First-principles data

| Formula | Symmetry | Case | measured | Theory | Remark | Result |
|---|---|---|---|---|---|---|
| Ti2SnSr3O9 | No. 123 | - | - | PBE+U | doubtful | orientationally averaged effective hole mass (harmonic average) 1.176 m_e |
| GeSnO4 | No. 65 | - | - | DFT-PBE | doubtful | low-frequency dielectric constant 14.6 |
| MnZnAl4Te8 | C2 | - | - | DFT-PBEsol | - | electron effective mass 0.51 m_e |
| wurtzite GaN | No. 186 | - | volume = 11.52 Å³/atom (diffraction) | DFT-PBEsol | - | mean atomic volume 11.4 Å³/atom |
| NiCdSn8 | C222 | - | - | revPBE | - | D(E) averaged from about 0.2 eV below to about 0.2 eV above E_F 0.518 states/eV per atom |
| InScAl2O6 | P21/c | +1% biaxial strain in the (001) plane | - | PET-MAD-S 1.6 (machine-learned potential) | - | strain energy 1.958 meV/atom; mean biaxial stress (tension positive) 2.799 GPa |
| WTaSe4 | No. 164 | - | - | r2SCAN+D3(BJ) | - | D(E) averaged from about 0.4 eV below to about 0.4 eV above E_F 0.338 states/eV per atom |
| BaHfS3 | P4mm | - | - | DFT-PBEsol | - | lattice parameter along the a axis 4.952 Å; cell parameter along the c axis 4.954 Å; calculated density 5.631 g/cm³; nearest-neighbor distance averaged over all atoms 2.671 Å; shortest Hf–X distance (X any atom) 2.460 Å |
| HfSe2 | No. 205 | - | - | PBE+D3(BJ) | - | θ_D from the mean sound velocity 235.7 K |
| SiO2 | P6222 | +2% biaxial strain in the (0001) plane | unstrained SiO2 (P6222): volume = 13.23 Å³/atom (diffraction) | DFT-PBEsol | - | mean atomic volume 14.0 Å³/atom |
| H-LaBO3 | P21/m | +2% uniaxial strain along [001] | - | DFT-HSE06 | - | calculated minimum direct energy gap 6.481 eV |
| AlSnCu | No. 69 | - | - | DFT-PBE | - | D(E) averaged from about 0.2 eV below to about 0.2 eV above E_F 0.391 states/eV per atom |
| Cr7LaO12 | No. 12 | - | - | PBE+U | - | heat of formation -2.42 eV per atom |
| NbMnS4 | No. 38 | (100) in-plane biaxial strain of +2.4% | - | rev-vdW-DF2 | - | maximum local spin moment 2.563 μB; mean biaxial stress (tension positive) 3.835 GPa |
| Ta2O5 | Pmm2 | +1.6% uniaxial strain along [010] | unstrained Ta2O5 (Amm2): band gap = 4.0 eV (powder, diffuse reflectance) | PBE0@PBE | - | calculated minimum direct energy gap 5.049 eV |
| Si2GeP4 | No. 11 | - | - | DFT-PBEsol | doubtful: it includes the strain energy of another functional's geometry | heat of formation 0.14 eV per atom |
| Ni2Li3SbO6 | No. 12 | - | - | DFT (LDA) | - | ⟨d⟩ from the Ni site to its 6 NNs 2.048 Å |
| ZrAl2PbO6 | No. 121 | - | - | DFT (LDA) | - | heat of formation -2.89 eV per atom |
| TaNa2O3 | No. 12 | - | - | rSCAN | - | electron effective mass 2.15 m_e |
| Ni4GeSi3 | No. 36 | - | - | DFT-r2SCAN | doubtful: it includes the strain energy of another functional's geometry | heat of formation -0.42 eV per atom |
| CdPbSSe | No. 160 | uniaxial [0001] strain of +1% | - | DFT-PBE | - | strain energy 0.400 meV/atom; stress along the uniaxial loading direction (positive for tension) 0.546 GPa |
| MgSrS2 | No. 123 | - | - | PBE0@PBE | - | calculated minimum direct energy gap 3.223 eV |
| In2PdSi2 | No. 164 | - | - | PET-OMAD-S (machine-learned potential) | - | heat of formation 0.02 eV per atom |
| ZnGeI6 | - | isolated sheet | - | DFT-PBE | - | calculated minimum direct energy gap 0.482 eV |
| Sn2GaTaO6 | P4/mmm | - | - | DFT-PBE | - | heat of formation -1.83 eV per atom |
| α-SnO | - | uniaxial ε_[001] = +2.4%, ε_⊥ = 0 | unstrained SnO (P4/nmm): smallest direct gap = 2.27 eV | PBE+D3(BJ) | doubtful: the gap is so narrow that the bands may be crossed or inverted | calculated minimum direct energy gap 1.965 eV |
| SnMnLiO4 | No. 26 | AFM stacking of FM (001) layers | - | DFT-PBEsol | - | maximum local spin moment 3.598 μB; energy relative to the FM-initialized state 6.51 meV per Mn atom |
| TiScN2 | No. 164 | - | - | PET-OMat-S (machine-learned potential) | - | mean atomic volume 10.5 Å³/atom |
| Zn3FeNaF9 | No. 188 | - | - | DFT-r2SCAN | - | maximum local spin moment 3.740 μB |
| WZrN2 | No. 164 | - | - | DFT-PBE | doubtful: it includes the strain energy of another functional's geometry | heat of formation -0.86 eV per atom |
| SrLaCuO4 | Cmcm | - | - | DFT-r2SCAN | - | mean atomic volume 13.1 Å³/atom |
| MgCdS2 | R3m | - | - | DFT-PBEsol | - | heat of formation -1.01 eV per atom |